First-principles data

Calculations on chalcopyrite MgGeSb2 with r2SCAN+rVV10 yield a K0 of 46 GPa.
Calculations on VNiO3 in #161 with r²SCAN (remark: the magnetic order is undecided) yield a net magnetization of 0.00 T.
Calculations on Cd2AsP in #14 with r2SCAN+rVV10 yield a G of 29 GPa and a modulus of elasticity of 77 GPa.
Calculations on CaTeO4 in #60 with r²SCAN yield a K0 of 95 GPa.
Calculations on YZr5O12 in P1 with r²SCAN yield a maximum local magnetic moment of 0.46 μB.
With r2SCAN+rVV10, we obtain for pyrargyrite Ag3SbS3 in #161 a net spin moment of 0.0 μB per atom.
Calculations on ZrSn2O6 in P42/mnm with r²SCAN yield a D_calc of 6.33 g/cm^3, an E_compound − E_competing phases of 47 meV/atom and an atomization energy per atom of 5.70 eV/atom.
With r²SCAN, we obtain for RuLaCa in #123 a D_calc of 5.21 g/cm^3, an E_compound − E_competing phases of 171 meV/atom, an atomization energy per atom of 4.12 eV/atom and a DOS(EF) of 0.65 per eV per atom.
Calculations on Sm2MnN2 in I4/mmm with r²SCAN (remark: 4f moments left out) yield a net spin moment of 0.0 μB per atom.
With r2SCAN, intrinsic part, bands filled at 300 K, we obtain for Hf2NH2 in P-3m1 a spin Hall conductivity σSH from the r2SCAN meta-GGA of -478 ħ/e S/cm and a r2SCAN spin Hall conductivity with spin polarization parallel to the spin current of 37 ħ/e S/cm.
Calculations on Sn2Ga4Be2SiO14 in #144 with HSE06 yield a calculated bandgap energy of 4.4 eV.
Calculations on Ge5Sb2Te8 in P-3m1 with r2SCAN+rVV10 yield a net spin moment of 0.0 μB per atom.
With r2SCAN+rVV10, we obtain for KNaGa2Bi2Sb6 in Pmn21 (temperature: 300) a maximum directional lattice thermal conductivity at 300 K from the Boltzmann transport equation with r2SCAN of 1.85 W/(m K), a Tr(κL)/3 of the isotopically pure material at 300 K (BTE, r2SCAN functional) of 0.92 W/(m K), a relative weight of four-phonon processes in the scattering of heat-conducting phonons at 300 K (r2SCAN Boltzmann transport) of 15.1 %, a mean free path above which phonons carry half of the heat at 300 K (Boltzmann transport, r²SCAN) of 15.1 nm, a lattice thermal conductivity along the a axis at 300 K from the Boltzmann transport equation with r2SCAN of 1.85 W/(m K) and a lattice contribution to the thermal conductivity along b at 300 K (Boltzmann transport, r2SCAN meta-GGA) of 0.47 W/(m K).
With Boltzmann transport at a constant relaxation time (r2SCAN's bands fitted to HSE06's, with spin-orbit coupling), we obtain for Ag3PSe4 in #31 (temperature: 600, bands: hse06, doping: 21) a power factor S²σ at optimal electron doping at 600 K for a relaxation time of 10 fs of 5.8 μW/(cm K²), a best-axis power factor S²σ at optimal electron doping at 600 K for a relaxation time of 10 fs of 21.2 μW/(cm K²), an n-type power factor anisotropy at 600 K (best-axis peak over worst-axis value at the same doping) of 3.9, a thermopower at 600 K for hole doping of 10²¹ cm⁻³ within the constant scattering time approximation of 113 μV K⁻¹, a hole conductivity effective mass at p = 10²¹ cm⁻³ and 600 K of 1.48 m_e and a Nv*K* at 600 K for a hole density of 10²¹ cm⁻³ of 1.7.
With r²SCAN, we obtain for WBO3 in C2/c a cell volume per atom of 9 Å^3/atom.
Calculations on LiBO2 in #4 with HSE06 yield a calculated bandgap energy of 7.2 eV. In experiments on LiBO2 (P21/c), the optical gap is 7.56 eV (vacuum-UV transmission cutoff).
Calculations on Bi3Rh in #62 with r2SCAN+D4 yield a net spin moment of 0.0 μB per atom.
Calculations on W7Ti2La4O27 in #150 (wavelength: 633, thickness: 10) with r2SCAN, from the optical spectrum yield an intraband plasma frequency of 2.94 eV.
With HSE06, we obtain for CaP in #189 a calculated smallest valence-to-conduction band separation at the same k-point of 1.74 eV.
With r2SCAN's bands with HSE06's correction to the gap (with spin-orbit coupling), we obtain for SnPd3O8 in #14 (temperature: 900, carriers: electrons, doping: 19) a calculated Eg (with SOC) of 1.75 eV.
With HSE06, we obtain for Pb2Se5 in P21212 a calculated smallest valence-to-conduction band separation at the same k-point of 1.56 eV and a calculated Eg (with SOC) of 1.37 eV.
With r²SCAN, we obtain for Ti2La3Ge4N11 in #7 a D_calc of 5.44 g/cm^3, an E_compound − E_competing phases of 22 meV/atom and an atomization energy per atom of 5.48 eV/atom.
With PBEsol, we obtain for GaMg3O in #221 an E_f of -1.0 eV/atom.
With r²SCAN, we obtain for VRuO4 in #4 a cell volume per atom of 10 Å^3/atom.
Calculations on RbBiO3 in Pm-3m with r²SCAN yield a G of 80 GPa and a modulus of elasticity of 191 GPa.
With r2SCAN with the coupling to phonons, we obtain for BeCr2SiB2 in #38 an electronic specific heat coefficient γ calculated with r2SCAN of 4.65 mJ/(mol K²).
With r²SCAN, we obtain for LuErH2O2 in #115 a K0 of 145 GPa.
Calculations on Fe8K5S10 in #87 with r²SCAN yield a cell volume per atom of 21 Å^3/atom.
With r2SCAN+U, we obtain for a (100) slab of LiCrTe2O6 in #4 an E_surf of 0.9 J m⁻².
With r²SCAN, we obtain for FeSnSb in P4/mbm a D_calc of 8.14 g/cm^3, an E_compound − E_competing phases of 190 meV/atom, an atomization energy per atom of 3.31 eV/atom and a DOS(EF) of 0.49 per eV per atom.
Calculations on Hg9Y2Ge4F24 in #147 with r2SCAN+D4, for the best-conducting or the mean polarisation (remark: above a zero of ε1 at 1.09 eV that is too damped to count) yield a lowest plasmon energy for the most conductive or the average polarisation of 4.53 eV.
With HSE06, we obtain for B2OS2 in #166 a calculated bandgap energy of 4.0 eV.